vdW-DF-C09 gives orthorhombic TaGeSi (Fdd2, no. 43) a mean density of states in a window of roughly ±0.2 eV centred on EF of 0.276 states/eV per atom.
N12-SX predicts that tetragonal LaRhAl5 (P4/mmm, no. 123) has a mean density of states in a window of roughly ±0.2 eV centred on EF of 0.200 states/eV per atom.
r²SCAN+SOC gives Mg3Hf4Zr2 (P-1) (at 4 GPa) a mean density of states in a window of roughly ±0.2 eV centred on EF of 0.501 states/eV per atom.
vdW-DF-cx predicts that rhombohedral SnGe2C (R3m, no. 160) has a mean density of states in a window of roughly ±0.2 eV centred on EF of 0.088 states/eV per atom.
HSEsol predicts that hexagonal NiSn (P6_3/mmc, no. 194) (-0.75% strain applied along the [0001] axis) has a mean density of states in a window of roughly ±0.2 eV centred on EF of 0.371 states/eV per atom, a Fermi-surface average of vF of 9.882 10⁵ m/s, an E_strained − E_unstrained of 0.572 meV per atom and a stress along the uniaxial loading direction (positive for tension) of -1.218 GPa.
BEEF-vdW predicts that YMn2Cu (R3m) has a mean density of states in a window of roughly ±0.2 eV centred on EF of 0.572 states/eV per atom and a Fermi-surface average of vF of 1.761 10⁵ m/s.
hybrid DFT (HSE06) predicts that monoclinic tungsten diarsenide (C2/m, no. 12) (+3% strain applied along the [010] axis) has a mean density of states in a window of roughly ±0.2 eV centred on EF of 0.266 states/eV per atom, an E_strained − E_unstrained of 9.280 meV per atom and a stress along the uniaxial loading direction (positive for tension) of 5.631 GPa.
DFT-LDA predicts that orthorhombic Ti4TaV3Mn2 (Amm2, no. 38) (uniaxially strained by +3% along [100], zero transverse strain) has a mean density of states in a window of roughly ±0.2 eV centred on EF of 1.447 states/eV per atom.
DFT (r2SCAN) gives tetragonal ZrMoAl6 (P4/mmm, no. 123) a mean density of states in a window of roughly ±0.2 eV centred on EF of 0.300 states/eV per atom.
DFT (r2SCAN) gives CuAl2-type iron digermanide (external pressure of 9 GPa) a mean density of states in a window of roughly ±0.2 eV centred on EF of 0.334 states/eV per atom, a near-EF spin polarization of -3.28 % and a maximum site-projected spin moment of 1.655 Bohr magnetons. Experiment gives FeGe2 (tetragonal Al2Cu type, I4/mcm) at ambient pressure an ordered moment of 1.2 μB (for Fe).
hybrid DFT (HSE06) gives orthorhombic Mg2ZnIn (Cmmm, no. 65) (in the Mg2AuIn lattice) a mean density of states in a window of roughly ±0.2 eV centred on EF of 0.340 states/eV per atom.
DFT-LDA predicts that orthorhombic MgAg3 (Pmmm, no. 47) has a mean density of states in a window of roughly ±0.2 eV centred on EF of 0.295 states/eV per atom and a Fermi-surface average of vF of 10.93 10⁵ m/s.
DFT (PBEsol) predicts that tetragonal Sc3CoAu2 (P4/mmm, no. 123) has a mean density of states in a window of roughly ±0.2 eV centred on EF of 0.749 states/eV per atom, a near-EF spin polarization of 5.15 %, a shear modulus (VRH average) of 42.23 GPa, an E_Hill of 113.2 GPa, a C11 of 169.9 GPa and a C12 of 80.75 GPa.
hybrid DFT (HSE06) predicts that Y3HfZn4 (P4/mmm) has a mean density of states in a window of roughly ±0.2 eV centred on EF of 0.610 states/eV per atom.
r²SCAN-L gives In2NAs (Pmc21) a mean density of states in a window of roughly ±0.2 eV centred on EF of 0.058 states/eV per atom.
DFT (PBEsol) predicts that tetragonal Ag2Au (I4/mmm, no. 139) (+2% (001) biaxial strain) has a mean density of states in a window of roughly ±0.2 eV centred on EF of 0.274 states/eV per atom, a Fermi-surface average of vF of 11.87 10⁵ m/s, an E_strained − E_unstrained of 2.749 meV per atom and an average of the two in-plane principal stresses (tension taken as positive) of 1.316 GPa.